Calculated properties

crystal & space group & theory & remark & result & lab value \\
\hline
K2BaCeO4 & P2/m & HSE & - & calculated smallest valence-to-conduction band separation at the same k-point 4.06 eV; calculated band gap in the presence of spin-orbit coupling 3.85 eV & - \\
InGeS$_3$ & P-31m & GW (G0W0@r2SCAN) & - & calculated smallest valence-to-conduction band separation at the same k-point 2.83 eV; quasiparticle renormalization factor Z at the VBM 0.77; CBM quasiparticle weight Z 0.80; calculated band gap in the presence of spin-orbit coupling 2.17 eV; calculated minimum direct band gap with spin-orbit coupling 2.81 eV & - \\
Mn$_3$Cr$_3$Ti$_2$O$_{16}$ & P1 & HSE & - & calculated smallest valence-to-conduction band separation at the same k-point 2.26 eV & - \\
Ti$_4$MoTe$_4$ & I4/m & HSE & - & calculated smallest valence-to-conduction band separation at the same k-point 0.22 eV & - \\
KCu$_2$InF$_8$ & I422 & HSE & - & calculated smallest valence-to-conduction band separation at the same k-point 5.49 eV & - \\
NpVF$_6$ & Fm-3m & HSE & - & calculated smallest valence-to-conduction band separation at the same k-point 1.06 eV & - \\
CaBi4Ti4O15 & Cmc21 & HSE & - & calculated smallest valence-to-conduction band separation at the same k-point 4.04 eV; calculated band gap in the presence of spin-orbit coupling 3.56 eV; calculated minimum direct band gap with spin-orbit coupling 3.66 eV & band gap 3.36 eV \\
YWN$_3$ & R3c & HSE & - & calculated smallest valence-to-conduction band separation at the same k-point 2.60 eV; calculated band gap in the presence of spin-orbit coupling 2.34 eV; calculated minimum direct band gap with spin-orbit coupling 2.42 eV & - \\
LaBrCl2 & P21/m & r2SCAN+rVV10 & - & calculated smallest valence-to-conduction band separation at the same k-point 3.97 eV & - \\
C10H8N2O4 & P21 & HSE & - & calculated smallest valence-to-conduction band separation at the same k-point 3.68 eV; calculated band gap in the presence of spin-orbit coupling 3.66 eV & - \\
K3ZnB5O10 & P21/c & r²SCAN & - & calculated smallest valence-to-conduction band separation at the same k-point 4.89 eV & - \\
Cs$_2$(O$_2$)F$_6$ & P1 & HSE & - & calculated smallest valence-to-conduction band separation at the same k-point 2.85 eV; calculated band gap in the presence of spin-orbit coupling 2.85 eV & - \\
C$_{13}$H$_{15}$N$_3$O$_8$ & P-1 & HSE & - & calculated smallest valence-to-conduction band separation at the same k-point 4.26 eV; calculated band gap in the presence of spin-orbit coupling 4.24 eV & - \\
C$_{40}$H$_{18}$F$_{10}$O$_8$ & P-1 & r2SCAN+rVV10 & - & calculated smallest valence-to-conduction band separation at the same k-point 2.77 eV & - \\
K2Pb(OH)6 & R-3 & HSE & - & calculated smallest valence-to-conduction band separation at the same k-point 3.79 eV; calculated band gap in the presence of spin-orbit coupling 3.80 eV; calculated minimum direct band gap with spin-orbit coupling 3.80 eV & - \\
CsGaAl2Cl8 & R-3 & HSE & - & calculated smallest valence-to-conduction band separation at the same k-point 5.43 eV; calculated band gap in the presence of spin-orbit coupling 5.41 eV & - \\
Ca$_4$MnF$_{10}$ & R-3m & HSE & - & calculated smallest valence-to-conduction band separation at the same k-point 6.45 eV & - \\
NaTaSeS & P63mc & r²SCAN & - & calculated smallest valence-to-conduction band separation at the same k-point 1.51 eV; calculated band gap in the presence of spin-orbit coupling 0.67 eV & - \\
Bi$_2$(SO$_4$)$_3$ & P2$_1$/c & HSE & - & calculated smallest valence-to-conduction band separation at the same k-point 5.73 eV; calculated band gap in the presence of spin-orbit coupling 4.51 eV; calculated minimum direct band gap with spin-orbit coupling 4.60 eV & - \\
Cs$_2$Rb$_3$PuO$_6$ & C2/m & HSE & - & calculated smallest valence-to-conduction band separation at the same k-point 3.42 eV & - \\
BaSr$_2$Ge$_3$O$_9$ & P-1 & HSE & - & calculated smallest valence-to-conduction band separation at the same k-point 5.09 eV; calculated band gap in the presence of spin-orbit coupling 5.10 eV & - \\
TlCdNpCl$_6$ & P-31c & r2SCAN+rVV10 & - & calculated smallest valence-to-conduction band separation at the same k-point 1.90 eV; calculated band gap in the presence of spin-orbit coupling 1.70 eV & - \\
BaTlInAs$_2$ & C2/m & HSE & - & calculated smallest valence-to-conduction band separation at the same k-point 0.92 eV; calculated band gap in the presence of spin-orbit coupling 0.33 eV; calculated minimum direct band gap with spin-orbit coupling 0.85 eV & - \\
ottemannite Sn$_2$S$_3$ & Pnma & HSE & - & calculated smallest valence-to-conduction band separation at the same k-point 1.31 eV; calculated band gap in the presence of spin-orbit coupling 1.24 eV; calculated minimum direct band gap with spin-orbit coupling 1.31 eV & band gap 1.1 eV (single crystal, XPS and inverse photoemission) \\
KHoBeF$_6$ & P2$_1$/m & r²SCAN & 4f levels left out & calculated smallest valence-to-conduction band separation at the same k-point 8.57 eV & - \\
PbAcAg$_2$F$_8$ & P-1 & HSE & - & calculated smallest valence-to-conduction band separation at the same k-point 0.17 eV & - \\
GdMoO$_5$ & P2$_1$/c & HSE & - & calculated smallest valence-to-conduction band separation at the same k-point 3.89 eV & - \\
Li$_6$Zn$_3$(BO$_3$)$_4$ & P-1 & HSE & - & calculated smallest valence-to-conduction band separation at the same k-point 5.92 eV; calculated band gap in the presence of spin-orbit coupling 5.61 eV & - \\
Cs$_2$LiAg$_3$F$_{12}$ & R-3 & HSE & - & calculated smallest valence-to-conduction band separation at the same k-point 3.66 eV; calculated band gap in the presence of spin-orbit coupling 3.61 eV & - \\
trirutile CuTa$_2$O$_6$ & - & HSE & - & calculated smallest valence-to-conduction band separation at the same k-point 2.36 eV & - \\
CsK$_2$ZnF$_6$ & P2$_1$/c & HSE & - & calculated smallest valence-to-conduction band separation at the same k-point 1.13 eV & - \\
K$_2$Co(SO$_4$)$_2$·6H$_2$O Tutton's salt & - & HSE & - & calculated smallest valence-to-conduction band separation at the same k-point 5.13 eV & - \\